DFT results

When Ge₃In₄O₁₄Si (R3̄m) is calculated with DFT (PBE) (remark: doubtful), the hole mass (harmonic mean over directions) is 3.924 m_e.
When zincblende cadmium selenide is calculated with r2SCAN meta-GGA (remark: without LO-TO splitting), the highest zone-center phonon is 164 cm-1. Experimentally, CdSe (F-43m) has a zone-centre TO phonon of 169 cm⁻¹ (zincblende, 300 K).
We ran DFT (PBEsol) on Fe₂NiPt (Pmmm) (+1.6% biaxial strain in (010), no Poisson relaxation) (remark: doubtful) and found that its energy relative to the unstrained cell is 9.076 meV/atom.
When HfO₄V (Cmmm) is calculated with DFT (PBE), the magnetic moment is 0.17 μB/atom.
When AlGe₂O₆Ta (P4/mmm) is calculated with MACE-MPA-0 (machine-learned potential), the formation energy is -2.11 eV/atom.
When antiperovskite Mn₃NPd (Pm3̄m) is calculated with DFT (PBEsol) (remark: not the ground state), the volume is 11.5 Å³/atom. When Mn3NPd (Pm-3m) is measured, the volume is 12.60 Å³/atom (diffraction).
We ran DFT (PBEsol) on Al₂GaIn₂N₈Y₃ (Cm) (+1.2% [100] uniaxial strain) and found that its lattice constant a is 21.34 Å, its lattice constant b is 3.203 Å, its lattice constant c is 5.661 Å, its density is 6.328 g/cm³, its mean distance to the nearest neighbour is 2.172 Å and its shortest distance from Al to its first shell of neighbours is 2.051 Å.
We ran vdW-DF-cx on AlBi₂FeO₆ (R3) ((0001) biaxial strain, ε = +1%) (remark: not the ground state) and found that its electron effective mass is 4.18 m_e.
When BaHfO₆SrTi (F4̄3m) is calculated with revPBE, the electron effective mass is 0.69 m_e.
We ran DFT (PBEsol) on CuO (cupric oxide) (P4₂/mmc) (under uniaxial strain of +2.4% in the [001] direction, other dimensions fixed) and found that its computed band gap is 0.00 eV.
We ran DFT (PBE) on As₂Fe₂LiZn (P4mm) (+1% [001] uniaxial strain) (remark: without LO-TO splitting) and found that its highest zone-center phonon is 385 cm-1.
We ran SevenNet-0 (machine-learned potential) on Ni₂PtSi₆ (P3̄m1) and found that its bulk modulus is 157 GPa.
We ran revPBE on GeMgSSe (R3m) (remark: doubtful) and found that its electron effective mass is 0.29 m_e.
We ran MS2 on Si₃Sn (P4̄m2) ([100]–[001] shear strain: +1.8%) and found that its energy relative to the unstrained cell is 1.488 meV/atom and its shear stress is 1.134 GPa.
When Co₂GeNiSi (P6̄m2) ((0001) biaxial strain, ε = +1.5%) is calculated with SevenNet-l3i5 (machine-learned potential), the volume is 12.6 Å³/atom.
When Re₂S₃Se (P3m1) is calculated with DFT-LDA (remark: without LO-TO splitting), the highest zone-center phonon is 374 cm-1.
We ran LAK on Al₂GaSb₅Sc₂ (P1) (Cm-ordered, unlike-pair fraction 42%) (remark: doubtful: it includes the strain energy of another functional's geometry) and found that its energy relative to the Imm2 order is 2.383 meV/atom.
We ran DFT (PBE) on h-Al₂Ti (-2.4% [100] uniaxial strain) and found that its lattice constant a is 3.839 Å, its lattice constant b is 12.21 Å, its lattice constant c is 4.038 Å, its density is 3.572 g/cm³, its mean distance to the nearest neighbour is 2.717 Å and its shortest distance from Ti to its first shell of neighbours is 2.709 Å. Experimentally, Al2Ti (Cmmm) has a = 3.959, b = 12.094 Å (diffraction, on the paper's own axes). Experimentally, unstrained Al2Ti (I41/amd) has a density of 3.512 g/cm³ (X-ray density).
We ran DFT (PBE) on PbSeSnTe (P4/mmm) (-1.5% [001] uniaxial strain) and found that its energy relative to the unstrained cell is 2.711 meV/atom and its uniaxial stress, positive in tension is -1.846 GPa.
We ran mBJ on Al₂BN₃ (P3m1) and found that its electron effective mass is 0.39 m_e.
We ran PBE0@PBE on AlIn₃N₄ (Pm) ((100) biaxial strain, ε = +1.5%) and found that its computed band gap is 1.95 eV.
When GeMnNb (P6̄2m) is calculated with vdW-DF-cx, the density of states within about 0.2 eV of the Fermi level is 0.685 states/eV per atom, the spin polarisation near the Fermi level is 31.87 % and the largest spin moment on one atom is 0.811 μB.
When PdPtSi (F4̄3m) (+3% [001] uniaxial strain) is calculated with rev-vdW-DF2, the uniaxial stress, positive in tension is -0.886 GPa.
When GeSiZr₂ (Pmmm) (same cell size and shape as Ti₂SiGe) is calculated with r2SCAN meta-GGA, the density of states within about 0.2 eV of the Fermi level is 0.354 states/eV per atom and the mean Fermi velocity is 6.310 10⁵ m/s.